First-principles data

Calculations on Cu2ZnSiSe4 (Pc) with HSE yield a net magnetic moment μ of 0.00 Bohr magnetons per atom. With TASK, we obtain for Ba3GeO5 (I4/mcm) a theoretical TASK band gap indirectness (E_dir − Eg) of 0.00 eV. Calculations on ordered Sr0.8Ca0.2O (#166) with r²SCAN+rVV10 yield a shear modulus of 64 GPa and a Young modulus of 158 GPa. With r²SCAN, we obtain for PrMnSi (P4/nmm) a density ρ of 5.78 g cm⁻³, an energy relative to competing phases of -55 meV atom⁻¹ and a N(EF) of 0.54 per eV per atom. Calculations on promethium gallium selenide (Pm2Ga2Se) (#166) with HSE06+D3 (remark: 4f levels left out) yield a theoretical bandgap of 0.00 eV. In the lab, V2C (Pbcn) shows a volume of 10.99 Å³/atom (diffraction). With GGA-PBEsol, we obtain for vanadium carbide (V2C) (#164) a mean atomic volume of 10.6 Å^3/atom. With r²SCAN, we obtain for scandium vanadium tungsten oxide (Sc8V7WO32) (#1) a B0 of 159 GPa. With GGA-PBEsol, we obtain for intermetallic Hf3Re (#71) a B0 of 141 GPa. Calculations on interstitial Cl in ordered In0.75Al0.25P (#215) with the study of a defect (r²SCAN, against HSE06's band edges, with one trapped carrier's self-interaction removed) yield an E_form (mid-gap Fermi level, growth conditions favoring the defect) of 3.17 eV and an interstitial formation energy at mid-gap (elemental reference) of 1.29 eV. With r²SCAN+U, we obtain for YTi2O5 (Pmn21) a net magnetic moment μ of 0.00 Bohr magnetons per atom. Calculations on Tl2ZnSiTe4 (I-42m) with r²SCAN yield a B0 of 25 GPa. Calculations on the (210) surface of LiNd2Si2 (P4/mbm) with r²SCAN yield an E_vac − EF of 3.47 eV. Calculations on the (100) surface of Ge1 Li2 Se4 Sr1 (#121) with r²SCAN+rVV10 yield an ionization potential of 6.30 eV. Calculations on Cl1 Ge1 I2 (#12) with r²SCAN+rVV10 yield an E_f of -0.55 eV atom⁻¹. With the Hubbard-I limit (on PBEsol, with multiplets scaled to measurement), we obtain for Ca3EuO4 (P4/mmm) a f-ion valence in the Hubbard-I approximation of 2. In experiments on BaCuScS3 (Cmcm), the optical gap is 2.06 eV (at an unstated temperature, by diffuse reflectance, on a powder) and the band gap is 2.06 eV (powder, diffuse reflection spectroscopy). With HSE, we obtain for barium copper scandium sulfide (BaCuScS3) (#63) a theoretical direct band gap of 1.99 eV and a bandgap calculated with spin–orbit coupling (SOC) of 1.74 eV.